DFT results

## Cd4Mg2S3Se3 in P3m1
PBEsol0 results
calculated lowest direct band-gap energy E_dir: 2.644 eV

## monoclinic GeSi2 in No. 8, +1.5% equibiaxial strain in (001), other strain components zero
Tersoff (force field) results
E_strain: 5.987 meV atom⁻¹
mean in-plane normal stress in the tension-positive convention: 2.962 GPa

## orthorhombic AgCoO4 in No. 38
DFT (PBEsol) results
V/N: 10.4 A^3/atom

## Sn7Si in Cm
DFT (PBE) results
V/N: 34.8 A^3/atom

## CsCl-type LuAu
DFT-LDA results
density of states N(E) averaged over approximately EF ± 0.2 eV: 0.487 states/eV per atom
avg. Fermi velocity vF: 7.073 10⁵ m/s

## TaSbSe5 in I4mm
PET-OMat-S (machine-learned potential) results
heat of formation: 0.02 eV/atom

## orthorhombic Al3P2As in No. 44
DFT (PBEsol) results
lowest ω_opt(Γ) (< 0 if imaginary): 106.1 cm⁻¹
average electronic part of the relative permittivity: 8.697
static refractive index n(0) averaged over directions: 2.949

## WRu2Co3 in P3m1
MACE-MPA-0 (machine-learned potential) results
lowest ω_opt(Γ) (< 0 if imaginary): 61.21 cm⁻¹

## orthorhombic ordered Mg0.5Zn0.5O in No. 26
DFT (PBEsol) results
V/N: 11.8 A^3/atom

## monoclinic PtNiRu2 in No. 12
PET-OMat-S (machine-learned potential) results
heat of formation: 0.10 eV/atom

## δ-molybdenum mononitride in No. 186, +0.5% biaxial strain parallel to (0001)
DFT (PBE) results
V/N: 10.2 A^3/atom
experiment: unstrained MoN (P63mc): volume 10.01 Å³/atom (diffraction)

## cubic RuGe in No. 221
r2SCAN meta-GGA results
VRH shear modulus G: 75.89 GPa
Young's modulus (Voigt–Reuss–Hill average): 205.4 GPa
single-crystal elastic constant C11: 433.0 GPa
single-crystal elastic constant C12: 133.2 GPa
single-crystal elastic constant C44: 46.32 GPa
Poisson's ratio νH in the Hill approximation: 0.353

## cubic ordered Ga0.75Al0.25N in No. 215, +0.5% uniaxial strain parallel to [111]
SevenNet-0+D3(BJ) (machine-learned potential) results
E_strain: 0.293 meV atom⁻¹
applied uniaxial stress (σ > 0 for tension): 1.671 GPa

## trigonal K2PdC2 in No. 164, -0.75% biaxial strain parallel to (10-10)
DFT (PBEsol) results
E_strain: 1.439 meV atom⁻¹
mean in-plane normal stress in the tension-positive convention: -1.236 GPa

## tetragonal ordered Ge0.5Si2.5N4 in No. 82
DFT (PBE) results
electron effective mass m*: 0.64 m₀

## monoclinic Ti3IrSi4 in No. 6, -0.75% uniaxial strain parallel to [100]
DFT-LDA results
density of states N(E) averaged over approximately EF ± 0.2 eV: 0.568 states/eV per atom
E_strain: 0.647 meV atom⁻¹
applied uniaxial stress (σ > 0 for tension): -1.794 GPa

## tetragonal NaAg2SbS4 in No. 121
HSE06@PBE results
calculated Eg: 1.65 eV

## Sb in Pm-3m, at 1 GPa
LAK results
V/N: 31.1 A^3/atom
experiment: Sb (Pm-3m) at ambient pressure: volume 31.55 Å³/atom (diffraction)

## VCr3Si4 in R3, +2.4% biaxial strain in the (0001) plane
PW91 results
density of states N(E) averaged over approximately EF ± 0.2 eV: 0.984 states/eV per atom
E_strain: 15.16 meV atom⁻¹
mean in-plane normal stress in the tension-positive convention: 8.003 GPa

## tetragonal ordered Hf0.5Zr0.5O2 in No. 115, +2% biaxial strain parallel to (001)
SevenNet-0+D3(BJ) (machine-learned potential) results
lowest ω_opt(Γ) (< 0 if imaginary): -31.55 cm⁻¹

## tetragonal PtCd2Zn in No. 123, +1% uniaxial strain parallel to [001]
DFT (PBEsol) results
remark: doubtful
E_strain: 0.268 meV atom⁻¹
applied uniaxial stress (σ > 0 for tension): 0.851 GPa

## Bi2Te2Se, isolated sheet, -0.8% in-plane biaxial strain
PET-MAD-S 1.6 (machine-learned potential) results
remark: without LO-TO splitting
maximum zone-center phonon frequency (no LO-TO splitting): 173 cm⁻¹

## ZrGe2SiO8 in Cmm2
HSE06@PBE results
calculated Eg: 4.40 eV

## ZrSi4C5 in P3m1
GFN1-xTB (tight binding) results
calculated Eg: 0.83 eV